Computed values

When ordered Mg<sub>0.5</sub>Cd<sub>0.5</sub>Cu<sub>2</sub>O<sub>3</sub> (space group Cm) is calculated with CHGNet 0.3.0 (machine-learned potential), the bulk modulus B<sub>0</sub> is 115 GPa.
When GaAl2As3 (space group P3m1) (on the lattice of GaAl2P3) is calculated with SevenNet-0 (machine-learned potential), the bulk modulus B<sub>0</sub> is 104 GPa.
When Ru (phase not stated) is measured, the bulk modulus is 314.7 GPa (single crystal, 73 K, Reuss value from single-crystal elastic constants). When fcc ruthenium is calculated with DFT-PBE, the bulk modulus B<sub>0</sub> is 309 GPa.
When ordered CdS<sub>0.375</sub>Se<sub>0.625</sub> (space group C2/m) is calculated with PET-MAD-S 1.6 (machine-learned potential), the bulk modulus B<sub>0</sub> is 70 GPa.
When TaMoCo<sub>6</sub> (space group P4/mmm) is calculated with EAM (force field), the bulk modulus B<sub>0</sub> is 184 GPa.
When TiSiN<sub>2</sub>O (space group Cc) is calculated with DFT-PBEsol, the bulk modulus B<sub>0</sub> is 108 GPa.
We ran MACE-MPA-0 (machine-learned potential) on TaNb2C3 (space group Immm) and found that its bulk modulus B<sub>0</sub> is 351 GPa.
When Rh<sub>4</sub>SnAs (space group R-3m) is calculated with PET-OMat-S (machine-learned potential), the bulk modulus B<sub>0</sub> is 165 GPa.
When As2S3 (monoclinic alpha (orpiment), P21/c) is measured, the bulk modulus is 13.3 GPa (300 K, high-pressure powder XRD). When arsenic trisulfide (As<sub>2</sub>S<sub>3</sub>) (space group C2/m) is calculated with PBE+D3(BJ), the bulk modulus B<sub>0</sub> is 32 GPa.
We ran PET-MAD-S 1.6 (machine-learned potential) on Pt<sub>2</sub>AuAg (space group P2/m) and found that its bulk modulus B<sub>0</sub> is 172 GPa.
When Cr3PO7 (space group R3m) is calculated with PET-OMat-S (machine-learned potential), the bulk modulus B<sub>0</sub> is 143 GPa.
We ran PET-OMat-S (machine-learned potential) on Ti3PtSi4 (space group Pm) and found that its bulk modulus B<sub>0</sub> is 140 GPa.
We ran EAM (force field) on Fe<sub>4</sub>Co<sub>3</sub>Ni (space group Cmmm) and found that its bulk modulus B<sub>0</sub> is 172 GPa.
When sulfur diiodide (SI<sub>2</sub>) (space group P4<sub>2</sub>/mnm) (at the lattice parameters of SeI<sub>2</sub>) is calculated with rev-vdW-DF2, the bulk modulus B<sub>0</sub> is 7 GPa.
Measurements on WSe2 (P63/mmc) find a bulk modulus of 72 GPa. When 3R-WSe2 (space group R3m) is calculated with rev-vdW-DF2, the bulk modulus B<sub>0</sub> is 50 GPa.
Experimentally, FeCoNi (alloy, Fm-3m) has a bulk modulus of 177 GPa (from single-crystal sound velocities). When FeCoNi (space group P3m1) is calculated with MEAM (force field), the bulk modulus B<sub>0</sub> is 200 GPa.